First-principles data

According to revPBE+D3, LuCo3 (space group R-3m) has a ΔHf of -0.21 eV/atom.
At the hybrid DFT (HSE06) level, Ca12Al14O33 (space group I-4) shows a ΔHf of -3.14 eV/atom. Experiment gives Ca12Al14O33 (mayenite, I-43d) a formation enthalpy of -19431 kJ/mol (298 K).
According to DFT (r2SCAN), zircon-type LuPO4 has a V/N of 11.5 Å3/atom. When it is measured, the volume is 11.45 Å³/atom (diffraction).
At the rev-vdW-DF2 level, C11b WSi2 shows a cell length a of 3.224 Å and a length of lattice vector c of 7.855 Å. In the lab, WSi2 (I4/mmm) shows a = 3.214, c = 7.833 Å (C11b, as cast, x-ray powder diffraction).
At the SCAN level, MoF5 (space group C2/m) shows a V/N of 14.2 Å3/atom. In experiments on it, the volume is 14.65 Å³/atom (diffraction).
According to r2SCAN+rVV10, SrGa2S4 (space group Fddd) has a cohesive energy per atom of 4.29 eV/atom.
At the optB86b-vdW level, rock-salt MnO shows a V/N of 10.6 Å3/atom. In experiments on MnO (Fm-3m), the volume is 10.96 Å³/atom (diffraction).
According to r2SCAN with independent particles and G0W0's gap, Sr(NO3)2 (space group Pa-3) (on the r2SCAN structure) has an electronic contribution to the dielectric constant of 2.43. As measured, it has an electronic permittivity of 2.46.
According to optB88-vdW, USi3 (space group Pm-3m) has a ΔHf of -0.26 eV/atom. When it is measured, the formation enthalpy is -31.2 kcal/mol (298 K).
According to DFT (LDA), NaInTe2 (space group I4/mcm) has a cell length a of 8.108 Å and a length of lattice vector c of 7.034 Å. Experiment gives it a = 8.33, c = 7.27 Å.
According to PET-OMATPES (a learned potential that was trained on r2SCAN), at its own relaxed structure and not DFT's, tetragonal KO2 has a V/N of 16.7 Å3/atom. As measured, it has a volume of 18.16 Å³/atom (diffraction).
At the PBE+D3 level, C15 ZrZn2 (space group Fd-3m) shows a spin moment at the Zr site of 0.52 μB.